Simulation summary

formula & space group & system & functional & volume [Å³/atom] & experimental value \\
\hline
Rb₄SSe & P4/mmm, tetragonal & +0.5% biaxial strain in the (001) plane & DFT-r2SCAN & 41.5 & - \\
antiperovskite Sr3SnO & Pm-3m & +1.2% biaxial strain in the (001) plane & DFT-PBEsol & 26.9 & - \\
CdI₂ & R-3m, rhombohedral & - & DFT (LDA) & 34.5 & CdI2 (P3m1): volume = 35.45 Å³/atom (diffraction) \\
TaWTi₂C₄ & R3m, rhombohedral & - & DFT-r2SCAN & 10.4 & - \\
Li₅InF₈ & I-4m2, tetragonal & - & DFT-r2SCAN & 9.4 & - \\
NbIrZn & P-62m, hexagonal & - & PET-OMat-S (machine-learned potential) & 15.6 & - \\
GaAl₂PAs₂ & Imm2, orthorhombic & - & PET-OMAD-S (machine-learned potential) & 22.0 & - \\
Ge₅Si₃ & Amm2, orthorhombic & - & DFT-HSE06 & 21.8 & - \\